Simulation summary

crystal & symmetry & system & lab value & functional & remark & result \\
\hline
Mn3Pt & P63/mmc & (10-11) surface & - & DFT (r2SCAN) & - & specific surface energy 1.76 J/m^2 \\
monoclinic Ba3CaN2F2 & Cm & - & - & DFT (r2SCAN) & - & crystallographic density Dx 5.18 g/cm³; energy relative to competing phases 36 meV per atom; cohesion energy 4.45 eV per atom \\
wurtzite lithium bromide & - & - & LiBr (NaCl type, Fm-3m): formation enthalpy -83.9 kcal/mol, or -1.82 eV/atom (298 K) & r²SCANh & - & ΔEf -1.78 eV per atom \\
monoclinic Tb4AlTe3 & P2/c & - & - & r²SCAN+rVV10 & 4f moments left out & magnetization M 0.00 μB/atom \\
chalcopyrite cadmium silicon diarsenide & - & - & band gap 1.55 eV, band gap 1.52 eV & hybrid DFT (HSE06) & - & calculated smallest direct gap 1.43 eV; calculated band-gap energy (incl. SOC) 1.39 eV \\
rhombohedral Ni4As3SeS4 & R3 & - & - & PBEsol+DMFT at 600 K with a fixed double counting, paramagnetic & - & paramagnetic DMFT band gap 0.0 eV; correlation-induced mass enhancement calculated with DMFT 1.40; Sommerfeld coefficient γ per formula unit from DMFT 24.5 mJ/(mol K²); largest DMFT instantaneous on-site magnetic moment (z component) 1.08 Bohr magnetons; largest screened local moment along one axis from paramagnetic DMFT 0.20 Bohr magnetons \\
D022 tantalum trialuminide & - & - & - & DFT (r2SCAN) & - & magnetization M 0.00 μB/atom \\
TiTa3C4 & Pm-3m & (100) surface & - & DFT (r2SCAN) & - & specific surface energy 1.69 J/m^2 \\
orthorhombic Sc3CO2 & Immm & - & - & derived from r²SCAN and from the RPA on formation and cohesion (on r²SCAN's orbitals) & - & discrepancy in energy of formation between the random-phase approximation and the exchange-correlation functional 0.04 eV per atom \\
tetragonal SiS2 & I-42d & - & SiS2 (Ibam): cohesive energy 4.21 eV per atom (heats of formation) & diffusion Monte Carlo on cohesion (with LDA's fixed nodes) & - & diffusion Monte Carlo cohesive energy 4.31 eV per atom \\
Nb4CoSi & P4/mcc & element: Si, hole: whole & - & r²SCAN, with a whole hole & - & Si K-edge E0 (first inflection, FCH) 1838.7 eV; position of the first Si K-edge XANES peak (full core hole) 1844.2 eV; absorption cross-section at the first Si K-edge peak with a full core hole 0.200 Mb; position of the silicon K-edge absorption maximum in the full core-hole (FCH) approximation 1844.2 eV \\
Fe3CoGa & Cm & (510) surface & - & DFT (r2SCAN) & - & specific surface energy 2.13 J/m^2 \\
orthorhombic LuMnGe2 & Pbam & - & - & DFT (r2SCAN) & - & mean atomic volume 18.0 Å3/atom \\
monoclinic Ti8C3N4 & C2/m & - & - & the RPA on the bulk modulus (on r²SCAN's orbitals) & - & RPA bulk modulus 249 GPa \\
CaAg2O4 & I41/a & - & - & DFT (r2SCAN) & - & ΔEf -1.11 eV per atom \\
orthorhombic GaOF & Pnma & - & - & DFT (r2SCAN) & - & crystallographic density Dx 5.11 g/cm³; energy relative to competing phases 22 meV per atom; cohesion energy 4.61 eV per atom \\
tetragonal Al2GeS & I-42d & - & - & DFT (r2SCAN) & - & bulk elastic modulus 69 GPa \\
orthorhombic V3W3Si2 & Pmm2 & double counting: fixed, bands: pbesol, kelvin: 600 & - & PBEsol+DMFT at 600 K with a fixed double counting, paramagnetic & - & paramagnetic DMFT band gap 0.0 eV; correlation-induced mass enhancement calculated with DMFT 1.14; Sommerfeld coefficient γ per formula unit from DMFT 8.5 mJ/(mol K²); DMFT persistent local moment 0.11 Bohr magnetons; equal-time local moment from DMFT 1.833 Bohr magnetons \\
triclinic Ca3Al3N5 & P-1 & - & - & hybrid DFT (HSE06) & - & calculated bandgap 3.81 eV \\
hexagonal BaTcO3 & - & (11-22) facet & - & DFT (r2SCAN) & - & specific surface energy 1.44 J/m^2 \\
monoclinic Sr2CaUO6 & P21/c & - & - & TASK & - & calculated direct–fundamental bandgap difference (TASK) 0.02 eV \\
monoclinic CsCrV2O7 & P2/c & - & - & r²SCAN+U & - & ΔEf -2.39 eV per atom \\
monoclinic CsLiSO3·2H2O & Cm & - & - & hybrid DFT (HSE06) & - & calculated smallest direct gap 6.47 eV \\
α-diarsenic triselenide & - & - & volume 25.93 Å³/atom (diffraction) & r²SCAN+rVV10 & - & mean atomic volume 26.1 Å3/atom \\
hexagonal NpPuB4 & P6/mmm & - & - & DFT (r2SCAN) & - & ΔEf -0.52 eV per atom \\
orthorhombic CaAu & Cmcm & (010) facet & - & DFT (r2SCAN) & - & specific surface energy 0.62 J/m^2 \\
hexagonal La3CuSnSe7 & P63 & (10-10) facet & - & DFT (r2SCAN) & - & VBM depth below vacuum 5.54 eV \\
Ba2GdCu3O6 & P4/mmm & - & - & r²SCAN+U & - & shear elastic modulus 46 GPa; Young's modulus 122 GPa \\
orthorhombic Ce2Cu2Hg & Cmmm & - & - & DFT (r2SCAN) & the magnetic order is undecided & magnetization M 0.50 μB/atom \\
tetragonal Fe2Be & I4/mcm & (100) facet & - & DFT (r2SCAN) & - & specific surface energy 2.72 J/m^2 \\
monoclinic LuSb3O9 & Cc & - & - & r²SCAN+rVV10 & - & ΔEf -1.82 eV per atom \\
tetragonal VRe2O9 & P4/ncc & - & - & r²SCAN+rVV10 & - & magnetization M 0.00 μB/atom \\